Calculated properties

rhombohedral InGaSeTe (R3m, rhombohedral), +1.5% biaxial strain in the (0001) plane by PET-OMAD-S+D3(BJ) (machine-learned potential) (remark: without LO-TO splitting) -> highest zone-center phonon 251 cm-1
ε-iron by EAM (force field) (remark: without LO-TO splitting) -> highest zone-center phonon 251 cm-1
rock-salt AgF (Fm-3m), -1.2% uniaxial strain along [001] by PET-MAD-S 1.6 (machine-learned potential) (remark: without LO-TO splitting) -> highest zone-center phonon 220 cm-1 [expt.: unstrained AgF (Fm-3m): zone-centre TO phonon = 176 cm⁻¹ (low temperature)]
monoclinic Si$_{2}$GeSn (Pm, monoclinic) by DFT (PBE) (remark: without LO-TO splitting) -> highest zone-center phonon 438 cm-1
hexagonal AsI$_{3}$ (arsenic triiodide) (P6$_{3}$, hexagonal) by DFT-LDA (remark: without LO-TO splitting) -> highest zone-center phonon 191 cm-1 [expt.: AsI3 (R-3): highest zone-centre phonon = 216 cm⁻¹ (solid-state vibrational spectra)]
B4 magnesium oxide, +1.5% biaxial strain in the (11-20) plane by vdW-DF (remark: without LO-TO splitting) -> highest zone-center phonon 515 cm-1 [expt.: unstrained MgO (rocksalt, Fm-3m): highest zone-centre phonon = 396.5 cm⁻¹ (single crystal, 295 K, infrared reflectance)]
orthorhombic MgZnSeTe (Pmm2, orthorhombic), +1.5% biaxial strain in the (001) plane, other dimensions held by PBEsol+U (remark: without LO-TO splitting) -> highest zone-center phonon 273 cm-1
KScN2I2 (P4/mbm) by PET-OMat-S (machine-learned potential) (remark: without LO-TO splitting) -> highest zone-center phonon 1803 cm-1